DFT results

Crystal	Symmetry	Case	Functional	Remark	Result	measured
Bi2TiAlO6	P4/mmm, #123	-	SevenNet-l3i5 (machine-learned potential)	-	elastic tensor component C44 60.59 GPa; isotropic Poisson ratio (VRH) 0.348; longitudinal acoustic velocity (polycrystalline average) 5.604 km s⁻¹; transverse elastic wave velocity in the polycrystal 2.705 km s⁻¹; θ_D^el 399.5 K	-
Sr2NbZrO6	P4/mmm, #123	-	DFT (PBEsol)	-	E_form -3.1 eV/atom	-
ordered CdS0.5Te0.5	P3m1, #156	+3% biaxial strain in the (0001) plane	DFT (PBEsol)	-	average volume per atom 30 Å3/atom	-
ordered Mg0.2Cd0.8O	R3m, #160	-	MACE-MPA-0 (machine-learned potential)	-	Hill-averaged shear modulus G_H 20.73 GPa; Hill-averaged Young's modulus 57.83 GPa; elastic tensor component C11 120.4 GPa; elastic tensor component C12 67.93 GPa; elastic tensor component C13 73.62 GPa; elastic tensor component C33 165.7 GPa	-
MgZn2O3	P6_3mc, #186	-	DFT (PBE)	doubtful: the differences between the cells may be largely numerical noise or rounding	CBM effective mass 0.22 m_0	-
TbCuIn	P-62m	-1.5% biaxial strain in the (0001) plane	DFT (PBEsol)	-	calculated energy gap 0.0 eV	-
Ba2ZrTiO6	P4/mmm	-	rigid-ion Morse (force field)	-	average volume per atom 14 Å3/atom	-
β-lithium aluminide	-	-	DFT (PBE)	-	average volume per atom 16 Å3/atom	-
C11b niobium disilicide	I4/mmm, #139	+1% biaxial strain in the (001) plane	DFT-LDA	-	strain perpendicular to the (001) plane -0.475 %	-
KYS2	R-3m, #166	+3% uniaxial strain along [1-100]	DFT (PBE)	-	average volume per atom 27 Å3/atom	unstrained KYS2 (R-3m): volume = 25.54 Å³/atom (293 K, diffraction)
WRu11	R32, #155	-	GFN1-xTB (tight binding)	-	bulk modulus B 220 GPa	-
GeBi2Se2Te2	-	freestanding sheet	optB88-vdW	doubtful	electron affinity χ 4.6 eV	-
GaAlNP	Cm, #8	-2% biaxial strain in the (010) plane	DFT (PBEsol)	-	cell parameter a 12.55 Å; cell parameter along the b axis 3.535 Å; c 5.918 Å; crystallographic density D_x 4.037 g/cm3; average nearest-neighbour interatomic distance 2.037 Å; shortest Ga–neighbor distance in the first coordination shell 1.967 Å	-
cubic perovskite cesium lead chloride	-	at 2 GPa	DFT (PBE)	-	orientationally averaged effective hole mass (harmonic average) 0.179 m_0; Hill-averaged shear modulus G_H 10.90 GPa; Hill-averaged Young's modulus 29.23 GPa; elastic tensor component C11 69.08 GPa; elastic tensor component C12 11.58 GPa	CsPbCl3 (cubic perovskite, Pm-3m) at ambient pressure: shear modulus = 5.67 GPa (single crystal, 323 K, isotropic Hill average from single-crystal elastic constants, ultrasonic pulse)
GaAl2N3	Immm, #71	-0.8% uniaxial strain along [100]	PBEsol+D3(BJ)	-	orientationally averaged effective hole mass (harmonic average) 0.711 m_0	-
SrFe2ZrO6	P4/mmm, #123	at 16 GPa	DFT-LDA	-	electronic DOS in a window of about ±0.2 eV centered on the Fermi energy 0.570 states/eV per atom; electron spin polarization in an energy window around E_F -61.71 %; largest single-site spin moment (m_max) 1.245 μ_B	-